Simulation summary

compound & space group & case & theory & remark & result & experiment \\
\hline
wurtzite SiGe & - & at 2 GPa & HSE06 & - & computed energy band gap 0.93 eV & Si0.5Ge0.5 (alloy, amorphous): optical gap = 1.45 eV (film, hydrogenated a-Si,Ge:H, about 50 at.% Ge, glow discharge, Tauc plot) \\
Cs3CuF6 & No. 2 & at 6 GPa & PBEsol & - & lowest optical-branch frequency at the BZ center (negative for an imaginary mode) 56.53 1/cm & - \\
Zr2Ta2Cu & I4/mmm & - & PBEsol & - & resistivity–mean free path product in the basal plane 7.376 10⁻¹⁶ Ω m²; ρ_0 × λ (∥ c) 15.90 10⁻¹⁶ Ω m²; VRH Poisson's ratio 0.356; longitudinal acoustic velocity (polycrystalline average) 4.261 km s⁻¹; speed of sound (shear waves, polycrystal) 2.014 km s⁻¹; Debye temperature from elastic wave velocities 256.4 K & - \\
Mg3Zn2Se5 & I-4m2 & +3% uniaxial strain along [110], other dimensions held & PBEsol & - & elastic strain energy 4.618 meV/atom; uniaxial stress (tension positive) 1.992 GPa & - \\
CsHgBiF6 & No. 149 & - & LDA & - & volume per atom 21.6 Å³/atom & - \\
Ba2LaRuO6 & No. 148 & +1.5% biaxial (0001) strain at constant perpendicular cell length & HISS & not the ground state & total magnetic moment per atom 0.30 μB/atom & - \\
Rb2LiInBr2Cl4 & No. 2 & - & PBEsol & - & lowest optical-branch frequency at the BZ center (negative for an imaginary mode) 17.36 1/cm; ε_∞ (isotropic average) 3.026; directionally averaged long-wavelength refractive index 1.740 & - \\
Cs2Li3I5 & No. 12 & at 2 GPa & PBEsol & without LO-TO splitting & highest-frequency Γ mode without LO–TO splitting 350 1/cm & - \\
MgSi2 & No. 166 & with the lattice vectors of MgGe2 & r2SCAN & - & DOS near E_F (about ±0.2 eV) 0.267 states/eV per atom; mean Fermi velocity ⟨v_F⟩ 6.896 10⁵ m/s; polarization-averaged intraband plasma energy 4.301 eV; ab-plane unscreened plasma frequency 3.674 eV; unscreened plasma frequency along c 5.338 eV; product of resistivity and electron mean free path, averaged over directions 20.43 10⁻¹⁶ Ω m² & - \\
Zr3S5Te & No. 156 & at 6 GPa & r2SCAN+D3(BJ) & without LO-TO splitting & highest-frequency Γ mode without LO–TO splitting 371 1/cm & - \\
MgCd2Pd3Zn2 & No. 71 & - & PBEsol & - & volume per atom 15.7 Å³/atom & - \\
WAl2 & No. 63 & - & MS-B86bl & - & volume per atom 15.1 Å³/atom & - \\
Zr2AuGa & Cmmm & - & PET-OMat-S (machine-learned potential) & - & B_0 114 GPa & - \\
Hf2SnGeO8 & C222 & - & vdW-DF & - & energy of mixing ΔE_mix (reference states: HfSnO4 and HfGeO4, both in space group I-4m2) 6.392 meV/atom & - \\
NbIr & Cmcm & - & r2SCAN & - & DOS near E_F (about ±0.2 eV) 0.634 states/eV per atom; mean Fermi velocity ⟨v_F⟩ 4.114 10⁵ m/s; polarization-averaged intraband plasma energy 4.738 eV; product of resistivity and electron mean free path, averaged over directions 11.35 10⁻¹⁶ Ω m² & - \\
rock-salt cadmium sulfide & - & -1% [111] uniaxial strain & r2SCAN & - & volume per atom 20.3 Å³/atom & unstrained CdS (F-43m): volume = 24.81 Å³/atom (diffraction) \\
ZnInAlTe4 & I-4 & - & optB88-vdW & doubtful & conduction-band effective mass 0.14 m_e & - \\
LaCu2SiAs & No. 107 & - & r2SCAN+SOC & - & formation energy -0.68 eV/atom & - \\
Cu2InGaTe2Se2 & No. 42 & - & r2SCAN & - & density 5.809 g/cc; average nearest-neighbor distance 2.501 Å; a-axis lattice constant 8.341 Å; length of lattice vector b 8.448 Å; unit-cell edge length c 11.76 Å; average Te-site bond length (4 nearest neighbors) 2.632 Å & - \\
Cs2Mg2Si2O7 & No. 162 & - & PBEsol & - & directionally averaged long-wavelength refractive index 1.860; birefringence Δn (n_e − n_o) -0.009 & - \\
RbP3 & No. 140 & - & r2SCAN & - & highest phonon frequency at q = 0 for the cell used in the calculation 821.6 1/cm & - \\
InB2N2P & No. 156 & - & vdW-DF3-opt2 & - & volume per atom 12.2 Å³/atom & - \\
RuGaGe & No. 216 & - & HSE06 & - & formation energy -0.12 eV/atom & - \\
GaAlB3N5 & No. 160 & - & r2SCAN+D4 & - & volume per atom 7.8 Å³/atom & - \\